crystal & space group & case & functional & remark & highest optical phonon frequency at Γ [1/cm] & expt. \\
\hline
Na$_2$CdCl$_4$ & Cmmm & - & DFT-r2SCAN & without LO-TO splitting & 220 & - \\
indium orthotantalate & C2/m & - & DFT-PBEsol & without LO-TO splitting & 896 & InTaO4 (P2/c): highest zone-centre phonon = 829 cm⁻¹ (powder, Raman scattering) \\
NiCuIn4 & P4/mmm & at 3 GPa & PET-MAD-S 1.6 (machine-learned potential) & without LO-TO splitting & 198 & - \\
Cd5OSe4 & I-4m2 & on the lattice of Cd5OS4 & DFT-HSE06 & without LO-TO splitting & 429 & - \\
Ag$_2$InGaSe$_2$Te$_2$ & C2 & +1% biaxial strain in the (001) plane & DFT-PBEsol & without LO-TO splitting & 213 & - \\
ScPtP & F$\bar{4}$3m & - & DFT-PBEsol & without LO-TO splitting & 279 & - \\
dimanganese boride & I4/mcm & - & DFT-r2SCAN & without LO-TO splitting & 637 & - \\
CsSrH$_2$F & P4/mmm & on the lattice of CsCaH2F & DFT-r2SCAN & without LO-TO splitting & 1312 & - \\
Ag$_7$P & Fm$\bar{3}$m & - & GFN1-xTB (tight binding) & without LO-TO splitting & 187 & - \\
SrCa$_2$As$_2$ & P$\bar{3}$m1 & - & PET-OMat-S (machine-learned potential) & without LO-TO splitting & 207 & - \\
Ge$_4$AsP$_3$ & I4mm & at 6 GPa & DFT-r2SCAN & without LO-TO splitting & 352 & - \\
CaBiS$_2$Cl & C2/m & - & DFT-r2SCAN & without LO-TO splitting & 307 & - \\
WPd$_3$ & I4/mmm & +2% uniaxial strain along [110], other dimensions held & PET-OMAD-S (machine-learned potential) & without LO-TO splitting & 215 & - \\
Y$_3$Ni$_2$Au & P4/mmm & - & MACE-MPA-0 (machine-learned potential) & without LO-TO splitting & 147 & - \\
Ag$_2$CdGeS$_4$ & I$\bar{4}$2m & on the lattice of Ag2CdSnS4 & DFT-r2SCAN & without LO-TO splitting & 341 & - \\
Ti$_2$TaMo$_3$ & Cmmm & +2% uniaxial strain along [100], other dimensions held & DFT-PBEsol & without LO-TO splitting & 251 & - \\
BaGa2PbO6 & R-3 & - & DFT-r2SCAN & without LO-TO splitting & 562 & - \\
MoAlC & P4/nmm & - & DFT-PBEsol & without LO-TO splitting & 564 & - \\
Pd2InHf & P4/mmm & on the lattice of Pd2InAl & DFT-r2SCAN & without LO-TO splitting & 186 & - \\
Cs$_2$AuBr & P4/mmm & on the lattice of Cs2AuCl & DFT-PBEsol & without LO-TO splitting & 90 & - \\
CsCl-type ruthenium monoaluminide & - & - & DFT-PBEsol & without LO-TO splitting & 321 & - \\
Ag$_2$RuBr$_6$ & Fm$\bar{3}$m & - & SevenNet-l3i5 (machine-learned potential) & not the ground state; without LO-TO splitting & 253 & - \\
Ba$_3$SeO$_6$ & R$\bar{3}$ & - & PET-OMat-S+D3(BJ) (machine-learned potential) & without LO-TO splitting & 662 & - \\
zinc-blende copper monoxide & - & +2.4% uniaxial strain along [110], other dimensions held & MACE-MPA-0 (machine-learned potential) & without LO-TO splitting & 273 & unstrained CuO (monoclinic (tenorite), C2/c): highest zone-centre phonon = 625 cm⁻¹ (powder, 300 K, Raman spectroscopy) \\